At the HSE06 level, MnBiCa2O6 (P-1) shows a calculated least direct gap of 2.05 eV, a density of 5.93 g/cm³ and an energy above competing phases of 62 meV/atom.
According to PBEsol+DMFT at 600 K, NbRuSr2O6 (I4/m) has a magnetic ions' share of the states at the poorer edge of the gap by DMFT, taken as 0 if there is no gap or a wide band sets it of 0.00 %.
At the r2SCAN level, a (101)-oriented lithium calcium germanate surface (I-42m) shows a surface energy of 1.12 J/m².
According to r2SCAN+rVV10, Rb2PbSe2O6 (R-3m) has a bulk modulus of 42 GPa.
At the r2SCAN level, a (100)-oriented barium calcium tungsten oxide surface (I4/m) shows a surface energy of 1.07 J/m².
At the RPBE against the same mixture relaxed again level, C15 Pt2La (Fd-3m) (compare: mixture) shows an energy in RPBE above the mixture of its competing phases of 18 meV per atom.
At the r2SCAN level, Chevrel phase Mo6LiSe8 shows a formation energy of -0.69 eV per atom.
In the lab, Ga3Ta (I4/mmm) shows a volume of 16.05 Å³/atom (diffraction). At the r2SCAN level, TiAl3-type Ga3Ta shows a volume of 15.6 Å³ per atom.
At the r2SCAN level, PdTiSi (Pnma) shows a density of 6.87 g/cm³, an energy above competing phases of -92 meV/atom, a cohesive energy of 5.35 eV/atom and a states at Fermi level of 0.13 per eV per atom.
According to r2SCAN, SrNi4Sn2 (I4/mcm) has a density of 7.84 g/cm³, an energy above competing phases of 17 meV/atom, a cohesive energy of 4.13 eV/atom and a states at Fermi level of 0.66 per eV per atom.
At the r2SCAN+D4 level, C6H4P4N2F8 (P-1) shows a density of 1.95 g/cm³ and an energy above competing phases of 214 meV/atom.
At the r2SCAN level, a (001)-oriented Ti4BN2 surface (Cmcm) shows a surface energy of 2.68 J/m².